Computed values

When a two-dimensional structure of ordered Bi2Te1.5Se1.5 is calculated with r²SCAN+D3(BJ), the calculated lowest direct bandgap is 1.569 eV.

When Fe1 Nb1 O2 Se2 in P2/m (NM calculation) is calculated with rev-vdW-DF2, the cell volume per atom is 16 A^3/atom.

We ran DFT-PBEsol on HfTiN2 in P4/mmm (+1% biaxial strain in the (100) plane) and found that its c-axis lattice parameter is 4.411 Å, its mass density is 9.957 g/cc, its mean nearest-neighbour distance is 2.193 Å, its shortest bond length from Ti to its first coordination sphere is 2.193 Å, its maximum first-shell Ti–neighbour separation r_max is 2.206 Å and its ε⊥ (normal to the (100) plane) is -0.603 %.

When ordered AlP0.5As0.5 in Pmn2_1 is calculated with DFT (LDA), the lattice constant a is 3.919 Å, the unit cell dimension b is 7.841 Å, the c-axis lattice parameter is 5.540 Å, the mass density is 3.118 g/cc and the mean nearest-neighbour distance is 2.377 Å.

We ran DFT-PBE on Co1 Ti1 in Pm-3m (remark: doubtful) and found that its highest spin magnetic moment among all atomic sites is 0.000 Bohr magnetons and its DOS spin polarization near EF is 26.46 %.

We ran DFT-PBE on simple cubic silicon and found that its cell volume per atom is 16 A^3/atom. When Si (Fd-3m) is measured, the volume is 20.02 Å³/atom (300 K, diffraction).

When AgI in Fm-3m (-0.8% biaxial strain in the (001) plane) is calculated with HSE06@PBE, the calculated energy band gap is 1.4 eV. Measurements on unstrained AgI (phase not stated) find a band gap of 2.8 eV (298 K).

When Ca3GeO in Pm-3m (on the lattice of Ca3PbO) is calculated with DFT-PBEsol, the bulk modulus K is 44 GPa.